DFT results

At the r²SCAN+rVV10 level, indium oxyhydroxide (InO(OH)) [Pmn21] shows a V/N of 10 Å^3/atom. When it is measured, the volume is 9.80 Å³/atom (diffraction). At the r²SCAN level, Na2Ba2(CO3)3 [Amm2] shows a formation enthalpy of -2.2 eV per atom.